At the MVS level, ordered Ta1.5Nb1.5W [No. 44] (pressurized to 8 GPa) shows a density of states within about 0.2 eV of the Fermi level of 0.964 states/eV per atom.

According to TASK, Ga4Al3Sb4As3 [No. 160] has a calculated band gap of 0.32 eV.

At the PBEsol+DMFT level, W2VSnS8 [Imm2] (-1.5% biaxial strain in the (010) plane) shows a largest lasting moment of a d shell in the paramagnet of 0.952 μB, a largest instantaneous moment of a d shell of 1.941 μB and a mass enhancement of the quasiparticles of 2.094.

According to r²SCAN, Mo2Al3 [No. 139] (-1.2% (001) biaxial strain) has a volume of 15.1 Å³/atom.

According to PBEsol+SOC, ZrPo [No. 194] ([1-100] axis strained by +1.5%, remaining dimensions unchanged) has a density of states within about 0.2 eV of the Fermi level of 0.341 states/eV per atom, an energy relative to the unstrained cell of 2.091 meV/atom and a uniaxial stress, positive in tension of 1.768 GPa.

At the SevenNet-l3i5 (machine-learned potential) level, Sc2PdGa2 [No. 127] shows a shear modulus (Hill average) of 27.89 GPa, a Young's modulus (Hill average) of 76.16 GPa, an elastic constant C11 of 117.5 GPa, an elastic constant C12 of 102.3 GPa, an elastic constant C13 of 71.83 GPa and an elastic constant C33 of 123.8 GPa.

According to EAM (force field), Zr5Ni3 [P4/mmm] has a volume of 17.5 Å³/atom.

According to r2SCAN+rVV10, NbMoSi2C4 [No. 156] (P3m1 site ordering, fraction of unlike pairs = 30%) (remark: doubtful: it includes the strain energy of another functional's geometry) has an energy relative to the P3m1 order with 40% unlike pairs of -59.13 meV/atom.

According to vdW-DF-cx, LiICl2 [No. 194] has a volume of 26.5 Å³/atom.

According to GGA-PBEsol, Nb3Co8Zn [No. 156] has a volume of 12.0 Å³/atom.

At the HSE level, BaZnO2 [P3121] (+2% uniaxial strain along [0001]) shows a lattice constant a of 5.857 Å, a lattice constant c of 6.867 Å, a density of 5.730 g/cm³, a mean distance to the nearest neighbour of 2.114 Å, a shortest distance from Zn to its first shell of neighbours of 1.937 Å and a longest distance from Zn to its first shell of neighbours of 2.037 Å. In the lab, unstrained BaZnO2 (P3121) shows a = 5.927, c = 6.707 Å (diffraction).

According to HSE, Ba2PbBi2 [No. 36] has a calculated band gap of 0.44 eV.

At the r²SCAN level, Ga7As6Sb [No. 160] (+2% (0001) biaxial strain) shows a lattice constant a of 4.137 Å, a lattice constant c of 68.99 Å, a density of 5.160 g/cm³, a mean distance to the nearest neighbour of 2.470 Å, a shortest distance from As to its first shell of neighbours of 2.449 Å and a longest distance from As to its first shell of neighbours of 2.511 Å.

At the r²SCAN level, LaMn2Al5 [No. 139] shows an energy of formation of -0.26 eV/atom.

According to HSE, NbIr4Al [No. 216] has an energy of formation of -0.15 eV/atom.

At the r²SCAN level, Mg3P2O8 [Cmce] (+2% biaxial strain in the (001) plane, other dimensions held) shows a mean electron mass of 0.44 m_e.

According to PET-OMAD-S (machine-learned potential), ZrAuIn [No. 216] has a volume of 22.0 Å³/atom.

At the vdW-DF3-opt1 level, TeAsI [No. 12] shows a calculated smallest direct gap of 0.826 eV.

According to WC, AuVF6 [No. 148] has a lowest optical phonon at the zone centre (negative if imaginary) of 61.97 cm⁻¹.

At the LDA level, CoAg3Cu2 [No. 12] (parallel (FM) spin order) shows a largest spin moment on one atom of 1.553 μB.

At the BLYP level, Pb3ZnHg2Te6 [No. 65] (remark: doubtful: it includes the strain energy of another functional's geometry) shows an energy of formation of -0.13 eV/atom.

At the PET-MAD-S 1.6 (machine-learned potential) level, Sc2AuTl [No. 123] shows an elastic constant C44 of 37.33 GPa, a Poisson's ratio (Hill average) of 0.337, a longitudinal speed of sound in a polycrystal of 3.581 km/s, a transverse speed of sound in a polycrystal of 1.775 km/s and an elastic Debye temperature of 214.1 K.

At the mTASK level, Ga2Al4N3P3 [No. 8] (-1% (100) biaxial strain) shows a calculated band gap of 1.13 eV.

According to SCAN+rVV10, TiPtS3Se [No. 6] has a hole mass (harmonic mean over directions) of 0.877 m_e.